Computed values

Formula; Space group; System; Theory; Remark; Volume per atom [Å³ per atom]; expt.
orthorhombic TiLaO3; -; -1.6% uniaxial strain along [001]; DFT (PBEsol); -; 12.0; unstrained TiLaO3 (Pnma): volume 12.52 Å³/atom (diffraction)
Rb3KCa2Pb2; Pm; +0.5% biaxial strain in the (100) plane; r2SCAN meta-GGA; -; 52.5; -
Ta; Pm-3n; -; MACE-MPA-0 (machine-learned potential); -; 18.7; Ta (P-421m): volume 18.44 Å³/atom (295 K, diffraction)
Al5Cu3Ag2; #8; -1.6% biaxial strain in the (100) plane; DFT (PBEsol); -; 14.7; -
Pt4Cr; #87; -; r2SCAN meta-GGA; not the ground state; 15.1; -
AlFeSrSe4; #125; at 1 GPa; WC; -; 24.9; -
HfSc5N5; #12; at 6 GPa; HSE06 hybrid DFT; -; 12.1; -
Al5PtNi2; I4/mmm; -; optPBE-vdW; -; 13.7; -
SnCrSrBaO6; #216; +1.5% biaxial strain in the (001) plane; r2SCAN meta-GGA; -; 12.9; -
Ta2GaScO8; #8; -; HSE06 hybrid DFT; -; 13.1; -
In2Si; #225; -; WC; -; 24.5; -
InCaCl3; #160; -; r2SCAN meta-GGA; -; 31.6; -
Bi2GeO5; #36; -; MACE-MPA-0 (machine-learned potential); -; 15.2; volume 14.46 Å³/atom (diffraction)
Ti4N3; #139; -; N12; -; 10.4; -
Pd2Pt2Co; #139; at 15 GPa; EAM (force field); -; 13.2; -
beta-As2Te3; -; +1.6% uniaxial strain along [0001]; MACE-MPA-0+D3(BJ) (machine-learned potential); -; 26.9; unstrained As2Te3 (C2/m): volume 28.45 Å³/atom (diffraction)